Simulation summary

Compound	Space group	Case	Method	Remark	Result	lab value
CuNiO2	C2/m	-	derived from displacements and Berry phases for the dielectric response (r²SCAN+U)	-	ω_min of the polar optical modes 147 cm-1	-
OsSn	P2_13	temperature: 300, mass of: Os, mass: 101.1	Boltzmann equation in r²SCAN, with Os's mass set to 101.1	-	relative coherence contribution to the lattice thermal conductivity at 300 K (BTE, r2SCAN, one element's mass changed) 3.73 %; four-phonon contribution to the total scattering rate of heat-carrying phonons at 300 K with one element's mass modified (BTE, r2SCAN) 4.9 %; Λ50 at 300 K (phonon BTE, r2SCAN, mass of one element changed) 17.2 nm; lattice thermal conductivity along the a axis at 300 K from the Boltzmann transport equation in r2SCAN with the atomic mass of one element changed 4.43 W/(m K); κL along b at 300 K (r2SCAN, phonon BTE, modified mass for one element) 4.43 W/(m K); κL along c at 300 K (r2SCAN BTE, mass of one atomic species changed) 4.43 W/(m K)	-
MgAs2O4(110) slab	P4_2/mbc	-	r²SCAN	-	γ_surf 0.36 J/m²	-
ScNiCu(101) slab	Pnma	NM calculation	r²SCAN	-	work function Φ 3.63 eV	-
SbAs2Se6	C2/c	-	r²SCAN+rVV10	-	shear modulus μ 18 GPa; modulus of elasticity in tension 45 GPa	-
Si2Se	Cmcm	-	DD-r²SCANH with spin-orbit coupling	-	Eg^dir − Eg (DD-r2SCANH) 0.00 eV	-
NiGaGe	F-43m	-	r²SCAN	-	V/N 14.8 Å³ per atom	-
TiNbC2	R-3m	-	r²SCAN	-	phonon-limited electrical resistivity at 300 K in the lowest-resistivity direction 18.11 uOhm cm	-
Ca2AlPN4	Pmmn	-	HSE06	-	net magnetic moment μ 0.00 μB per atom	-
La3AgSnS7	P6_3	-	strained cells' levels (r²SCAN, without spin-orbit coupling)	-	electron DP constant 1.8 eV	-
Bi2NiO6	P42/mnm	temperature: 300, grain: 20, mass of: Bi, mass: 54.5	Boltzmann equation in r²SCAN+U, with Bi's mass set to 54.5	-	r2SCAN+U BTE mode-averaged phonon linewidth normalized by frequency at 300 K with mass substitution on one element 1.23 %; interband tunnelling share of the lattice thermal conductivity at 300 K (Boltzmann equation, r²SCAN+U, modified mass for one element) 3.57 %; four-phonon scattering fraction for heat-carrying phonons at 300 K (BTE, r2SCAN+U, one element's mass changed) 14.6 %; mean free path above which phonons carry half of the heat at 300 K (Boltzmann transport equation, r²SCAN+U, altered mass for one element) 32.7 nm	-
barium superoxide	C2/c	-	r²SCAN	-	density 4.63 g cm⁻³; signed distance to the hull of all other phases (positive above) 58 meV per atom; atomization energy per atom 3.89 eV per atom; N(EF) 0.40 per eV per atom	-
Ag2CdSiTe4	I-42m	temperature: 300, mass of: Si, mass: 118.7	Boltzmann equation in r²SCAN+rVV10, with Si's mass set to 118.7	-	Tr(κph)/3 at T = 300 K from the phonon Boltzmann equation at the r2SCAN level, with one atomic species assigned a different mass 0.83 W/(m K); largest principal value of the r2SCAN BTE lattice thermal conductivity tensor at 300 K with the mass of one element artificially altered 0.89 W/(m K); r2SCAN BTE phonon thermal conductivity κph in the direction of poorest heat conduction at 300 K, with one element assigned a different mass 0.71 W/(m K); κ_lat anisotropy ratio (max/min) at 300 K from the r2SCAN phonon BTE with mass substitution on a single element 1.25; direction-averaged κL at 300 K without isotope scattering (r2SCAN phonon BTE, modified atomic mass for one element) 0.84 W/(m K); average phonon linewidth-to-frequency ratio at 300 K from the r2SCAN Boltzmann transport equation with the mass of one element modified 5.25 %	-
MgCuAl2	Cmcm	-	Meep, on r²SCAN	-	extinction ratio of the wire grid at 365 nm 31.7 dB; WGP transmittance at 365 nm 79 %	-
Zr2V2C3(001) slab	C2/m	-	r²SCAN	-	work function Φ 3.95 eV	-
γ-LiFeO2	I41/amd	-	r²SCAN	-	shear modulus μ 83 GPa; modulus of elasticity in tension 208 GPa	-
Zr5CuIn3	P-62m	NM calculation	r²SCAN	-	V/N 21.4 Å³ per atom	-
In3AsP2	Cc	-	HSE06 with spin-orbit coupling where it matters, at 300 K	-	valence-band DOS effective mass md* from HSE06 0.65 mₑ	-
double perovskite La2CuIrO6	P2_1/c	-	r²SCAN	-	density 8.32 g cm⁻³; signed distance to the hull of all other phases (positive above) 22 meV per atom; atomization energy per atom 5.89 eV per atom; N(EF) 0.19 per eV per atom	-
Ga2VO4	Imma	-	r²SCANh	-	net magnetic moment μ 0.00 μB per atom	-
In3Sn10Bi3(10-12) slab	P-62m	-	r²SCAN+rVV10	perhaps lowered by a distortion	γ_surf 0.39 J/m²	-
lanthanum stannate	P2_1/c	-	HSE06	-	theoretical minimum direct band gap 3.60 eV; theoretical band gap with SOC 3.60 eV	La2Sn2O7 (cubic, Fd-3m): optical gap = 3.93 eV (hydrothermal powder, 13 nm crystallites, from absorption edge, UV-vis diffuse reflectance); La2Sn2O7 (pyrochlore, Fd-3m): band gap = 4.3 eV
Pb6S5	C2/m	-	r²SCAN+rVV10	-	shear modulus μ 19 GPa; modulus of elasticity in tension 51 GPa	-
YCu2P2	P-3m1	-	r²SCAN	-	spin polarization of the current (negative for minority spin) 0.00 %; minimum plasma frequency over all directions 4.61 eV; maximum plasma frequency over all directions 4.86 eV; ρ0λ 12.8 10⁻¹⁶ Ω m²; ρλ figure of merit along the optimum axis 12.6 10⁻¹⁶ Ω m²; ρ0λ along the worst transport axis 12.9 10⁻¹⁶ Ω m²	-
La3WO7	Pnma	-	HSE06	-	theoretical electronic band gap 1.51 eV	-
NbPt2	Immm	(013) surface	r²SCAN	-	γ_surf 2.30 J/m²	-
TlZn3GaO6	R3m	-	r²SCAN	-	r2SCAN-BTE κl ∥ a at 300 K 19.71 W/(m K); phonon thermal conductivity along b at 300 K from r²SCAN Boltzmann transport calculations 19.71 W/(m K); c-axis κ_lat at 300 K from first-principles Boltzmann transport (r²SCAN) 9.97 W/(m K); Λ at κ_cum/κL = 0.5 (r2SCAN phonon BTE, 300 K) 96.3 nm; average LTC at 300 K excluding isotope scattering, from r2SCAN Boltzmann transport calculations 16.85 W/(m K); relative weight of four-phonon processes in the scattering of heat-conducting phonons at 300 K (r2SCAN Boltzmann transport) 8.0 %	-
LiBeBO3	P2_1/c	-	PBE0	-	ΔEf -2.56 eV per atom	-
LaY3Sc4O12	Pm	-	r²SCAN+rVV10	-	theoretical electronic band gap 4.85 eV	-
Sc2SbSe	Pmmn	-	r²SCAN	-	average interband ε2 from 800 to 2500 nm 8.2; ⟨σ_abs⟩/V over the 700–1350 nm band for a small sphere in H₂O 7.9 μm² per μm³; ⟨σ_abs⟩/V over the 400–700 nm band for a small sphere in H₂O 15.1 μm² per μm³	-
double perovskite Sr2NdBiO6	-	-	r²SCAN	-	LTC in the direction of easiest heat flow at 300 K from the phonon Boltzmann equation at the r2SCAN level 2.66 W/(m K)	-
Cd4ZnTe5	R3m	-	evGW0 from r²SCAN	-	evGW0 direct band gap 1.79 eV	Cd4ZnTe5 (alloy, F-43m): band gap = 1.57 eV (300 K, optical transmission cut-on)